Computed values

MgPbSe2 (space group No. 187) was studied in r²SCAN, where its calculated VBM–CBM gap equals 0.00 eV.
Within PBE, a 2D slab of BiBr6In is found to have a calculated VBM–CBM gap of 2.96 eV.
Within PBE, Ru2CoNiSi8 (space group R-3m) is found to have an a-axis length of 3.833 angstrom, a c of 39.96 angstrom, a ρ_calc of 5.333 g/cm^3 and a mean NN distance of 2.340 angstrom.
Within r²SCAN, CoGeNiSi (space group No. 99) (remark: doubtful) is found to have a density of states within about 0.2 eV of the Fermi energy of 0.467 states/eV per atom.
MoS4Ta (space group No. 187) (-1.2% biaxial strain in the (0001) plane) was studied in optB88-vdW, where its density of states within about 0.2 eV of the Fermi energy equals 0.388 states/eV per atom.
Within rev-vdW-DF2, CoI2 (cobalt iodide) (space group No. 164) (at 1 GPa) is found to have an a-axis length of 3.832 angstrom, a c of 6.075 angstrom, a ρ_calc of 6.722 g/cm^3, a mean NN distance of 2.641 angstrom, a shortest Co–neighbor distance in the first coordination shell of 2.641 angstrom and a longest Co bond length in the first coordination shell of 2.641 angstrom. Experimentally, CoI2 (CdI2 type, P-3m1) at ambient pressure has a = 3.96, c = 6.65 Å. Experimentally, CoI2 (α, P-3m1) at ambient pressure has a density of 5.584 g/cm³.
GeNbSiV (space group No. 25) (at 10 GPa) was studied in AM05, where its density of states within about 0.2 eV of the Fermi energy equals 0.450 states/eV per atom.
Cu6SnSb (space group Pmm2) was studied in PBE, where its mean atomic volume equals 14.8 Å³ per atom.
Within LDA, CGe3Si2 (space group No. 44) (+3% uniaxial strain along [001]) is found to have an a-axis length of 3.614 angstrom, a b-axis length of 10.82 angstrom, a c of 5.314 angstrom, a ρ_calc of 4.572 g/cm^3, a mean NN distance of 2.078 angstrom and a shortest C–neighbor distance in the first coordination shell of 1.882 angstrom.
Within SevenNet-0+D3(BJ) (machine-learned potential), GeHfO4 (space group No. 186) is found to have a formation energy per atom of -2.48 eV per atom.
Within PBEsol, Fe5MnNi6 (space group No. 123) (-3% biaxial strain in the (001) plane, other dimensions held) is found to have a mean NN distance of 2.385 angstrom, a shortest Mn–neighbor distance in the first coordination shell of 2.385 angstrom and a longest Mn bond length in the first coordination shell of 2.428 angstrom.
Within LDA, CoFeNiPt (space group No. 47) (remark: doubtful: it includes the strain energy of another functional's geometry) is found to have a formation energy per atom of -0.09 eV per atom.
BaCaO6Ti2 (space group No. 99) (on the lattice of BaSrTi2O6) was studied in PBE, where its lowest optical phonon frequency at Γ (imaginary shown as negative) equals -103.8 1/cm, its ⟨ε_∞⟩ equals 5.801, its polarization-averaged long-wavelength refractive index equals 2.409 and its birefringence (n_e − n_o) equals -0.158.
Within PBEsol, HfSnZr2O6Te2 (space group Fmm2) is found to have a ρ_calc of 6.019 g/cm^3, a mean NN distance of 2.181 angstrom, an a-axis length of 6.737 angstrom, a b-axis length of 8.015 angstrom, a c of 16.98 angstrom and a mean distance between the tellurium site and the 2 closest atoms of 2.852 angstrom.
Pt2Se4Te2V (space group No. 12) (-0.8% uniaxial strain along [010]) was studied in PBE+D3(BJ), where its density of states within about 0.2 eV of the Fermi energy equals 0.541 states/eV per atom, its spin polarisation in the vicinity of the Fermi level equals 58.55 %, its largest single-site spin moment (m_max) equals 1.516 μ_B, its strain energy per atom equals 0.329 meV per atom and its σ_uniaxial (tensile > 0) equals -0.645 GPa.
Within LDA, BiOBr (space group P4/nmm) (on the lattice of BiOCl) is found to have a conduction-band effective mass of 0.56 mₑ.
ClNPt2 (space group No. 115) (+0.8% biaxial strain in the (001) plane) was studied in PET-OMat-S (machine-learned potential) (remark: without LO-TO splitting), where its highest optical phonon frequency at Γ equals 706 1/cm.
Within LDA, ZnSc2SiO6 (space group I4/m) (at 2 GPa) is found to have an a-axis length of 5.094 angstrom, a c of 7.131 angstrom, a ρ_calc of 5.014 g/cm^3, a mean NN distance of 1.831 angstrom, a shortest O–neighbor distance in the first coordination shell of 1.693 angstrom and a longest O bond length in the first coordination shell of 1.872 angstrom.
cubic KTO (-3% uniaxial strain along [111]) was studied in PBE, where its a-axis length equals 4.012 angstrom, its ρ_calc equals 6.900 g/cm^3, its mean NN distance equals 2.165 angstrom, its shortest O–neighbor distance in the first coordination shell equals 2.006 angstrom, its longest O bond length in the first coordination shell equals 2.006 angstrom and its average strain perpendicular to the loading direction equals 0.858 %. When unstrained KTaO3 (Pm-3m) is measured, a = 3.989 Å (single crystal). When unstrained KTaO3 (perovskite type, Pm-3m) is measured, the density is 7.013 g/cm³ (X-ray cell volume).
Ga6N5As (space group P3m1) was studied in PBEsol, where its ρ_calc equals 6.068 g/cm^3, its mean NN distance equals 1.988 angstrom, its a-axis length equals 3.261 angstrom, its c equals 16.74 angstrom and its mean distance between the nitrogen site and the 4 closest atoms equals 1.973 angstrom.
Within PBE+U, ilmenite cobalt metastannate (space group No. 148) is found to have a magnetization M of 0.00 μB/atom.
CaTiO3 (calcium titanate) (space group No. 160) was studied in AM05, where its ΔE relative to P4mm equals 2.52 meV per atom.
Within CHGNet 0.3.0 (machine-learned potential), InGaAs2 (space group R3m) (on the lattice of InGaSb2) is found to have a lowest optical phonon frequency at Γ (imaginary shown as negative) of 38.79 1/cm.
3C-SiC (space group F-43m) was studied in GLLB-SC, where its calculated VBM–CBM gap equals 2.50 eV. Measurements on it find a band gap of 2.4 eV (cubic 3C zincblende).